How well do first-principles methods describe ThIr (Cmcm)?

Band gap
- calculated, PBEsol: 0.00 eV
- calculated, r2SCAN: 0.00 eV
- calculated, LDA: 0.00 eV
- calculated, r2SCAN+SOC: 0.00 eV
- calculated, PBE: 0.00 eV
- lab: 0 eV (a metal, no gap)

Debye temperature
- calculated, PET-OMat-S (machine-learned potential): 169.3 K
- calculated, r2SCAN: 141 K
- calculated, PBEsol: 149.3 K
- lab: 176.6 K (orthorhombic, calorimetric, relaxation calorimetry)
- lab: 177 K (from the heat capacity)